First-principles data

In experiments on AuIn (phase not stated), the formation enthalpy is -10.8 kcal/mol (298.15 K).
Q: What does PET-OMat-S (machine-learned potential) give for AuIn (Pm-3m)?
A: The ΔE<sub>f</sub> is -0.12 eV atom⁻¹.

Task: estimate the PET-MAD-S 1.6 (machine-learned potential) result for ordered In<sub>0.8</sub>Al<sub>0.2</sub>Sb<sub>0.4</sub>As<sub>0.6</sub> (C2).
Answer: atomic volume 29.7 Å³ per atom

Task: estimate the DFT (PBEsol) result for Cu<sub>3</sub>Se<sub>2</sub>Te (P3m1) ((0001)-plane biaxial strain: +3%) (remark: doubtful).
Answer: out-of-plane strain normal to (0001) -1.677 %

Q: What does PET-OMat-S (machine-learned potential) give for NbCoSi (P-62m) (+3.38% shear strain between [0001] and [1-100])?
A: The ΔE vs. the undeformed cell is 6.393 meV atom⁻¹ and the shear stress τ is 4.484 GPa.

Task: estimate the DFT-LDA result for Sr3ZrTi2O9 (P-3m1) (+3% uniaxial strain along [0001], other dimensions held).
Answer: calculated bandgap energy 2.07 eV

Experimentally, TiCo2Al (Fm-3m) has an ordered moment of 0.35 μB (for Co).
Task: estimate the DFT (r2SCAN) result for the Ti-Co-Al compound TiCo<sub>2</sub>Al (P4/mmm).
Answer: mean density of states in a window of roughly ±0.2 eV centred on E<sub>F</sub> 0.305 states/eV per atom, average v<sub>F</sub> 4.402 10⁵ m/s, near-E<sub>F</sub> spin polarization 94.57 % and maximum spin magnetic moment on a single atom 0.883 Bohr magnetons

Q: What does MACE-MPA-0 (machine-learned potential) give for the indium silver oxide In<sub>3</sub>Ag<sub>5</sub>O<sub>4</sub> (C2/m)?
A: The ΔE<sub>f</sub> is -0.33 eV atom⁻¹.

Q: What does DFT (PBE) give for the gadolinium gallium aluminum oxide GdGa<sub>2</sub>AlO<sub>6</sub> (Cm)?
A: The ΔE<sub>f</sub> is -2.45 eV atom⁻¹.

Task: estimate the PBE+U result for SrCrB<sub>3</sub>O<sub>7</sub> (Cmme).
Answer: lattice parameter along the a axis 8.138 Å, lattice constant b 12.05 Å and c 4.599 Å

Task: estimate the DFT (r2SCAN) result for a sheet of HfSnSeS3 (remark: doubtful).
Answer: orientationally averaged effective hole mass (harmonic average) 0.469 mₑ

Task: estimate the HSE06@PBE result for alpha-lanthanum metaborate.
Answer: calculated direct band gap 8.005 eV

Task: estimate the DFT (PBEsol) result for Sn<sub>2</sub>CTe<sub>6</sub> (C222).
Answer: ΔE<sub>f</sub> 0.51 eV atom⁻¹

Measurements on LaOs4Sb12 (Im-3) find a = 9.303 Å (filled skutterudite).
Task: estimate the DFT (PBE) result for the lanthanum osmium antimonide LaOs<sub>4</sub>Sb<sub>12</sub> (Im-3).
Answer: ρ<sub>calc</sub> 9.360 g/cm³, average nearest-neighbour interatomic distance 2.704 Å, lattice parameter along the a axis 9.427 Å and average nearest-neighbor distance at the 12-coordinate La site 3.528 Å

Task: estimate the DFT (PBE) result for CoCuAl2 (P4/mmm).
Answer: atomic volume 12.5 Å³ per atom

Task: estimate the r2SCAN+D3(BJ) result for InB<sub>3</sub>N<sub>4</sub> (C2/m).
Answer: ρ<sub>calc</sub> 4.054 g/cm³, average nearest-neighbour interatomic distance 1.555 Å, lattice parameter along the a axis 28.77 Å, lattice constant b 2.625 Å, c 4.410 Å and cell angle beta (conventional cell) 90.17 °

When CaZrO3 (Pnma) is measured, the formation enthalpy is -1776 kJ/mol (powder, 298.15 K, hydrofluoric acid solution calorimetry).
Q: What does SevenNet-0 (machine-learned potential) give for cubic perovskite calcium zirconium oxide?
A: The ΔE<sub>f</sub> is -3.09 eV atom⁻¹.

Measurements on SiC (cubic, F-43m) find a smallest direct gap of 6.0 eV (300 K).
Task: estimate the DFT (PBEsol) result for 2H-silicon carbide (wurtzite starting geometry).
Answer: calculated direct band gap 3.848 eV

Experiment gives Pb2Se2VO8Cl (P21) at ambient pressure a volume of 15.75 Å³/atom (293 K, diffraction).
Task: estimate the DFT (r2SCAN) result for Pb<sub>2</sub>Se<sub>2</sub>VO<sub>8</sub>Cl (P2<sub>1</sub>) (external pressure of 6 GPa).
Answer: atomic volume 14.4 Å³ per atom

Experimentally, Ti2O3 (R-3c) has a volume of 10.53 Å³/atom (diffraction).
Task: estimate the DFT (PBE) result for Th2S3-type titanium sesquioxide.
Answer: atomic volume 9.2 Å³ per atom

Task: estimate the DFT (PBE) result for the magnesium zinc cadmium oxide MgZn<sub>3</sub>Cd<sub>2</sub>O<sub>6</sub> (Cm).
Answer: atomic volume 13.8 Å³ per atom

Q: What does DFT (PBEsol) give for orthorhombic magnesium germanium nitride ((001)-plane biaxial strain: +1.5%) (remark: doubtful)?
A: The ΔE vs. the undeformed cell is 5.156 meV atom⁻¹.

Q: What does PET-OMat-S (machine-learned potential) give for ordered In<sub>0.75</sub>Ga<sub>0.25</sub> (Cmmm) (external pressure of 3 GPa) (remark: without LO-TO splitting)?
A: The top zone-centre optical mode is 136 1/cm.

Task: estimate the DFT (r2SCAN) result for an atomically thin sheet of Mn<sub>2</sub>AsPS<sub>6</sub> (+6% in-plane biaxial strain) (remark: doubtful).
Answer: IP 6.19 eV

Task: estimate the DFT (r2SCAN) result for the cesium iron sulfide Cs<sub>4</sub>Fe<sub>2</sub>S<sub>5</sub> (Cm) (remark: not the ground state).
Answer: maximum spin magnetic moment on a single atom 3.345 Bohr magnetons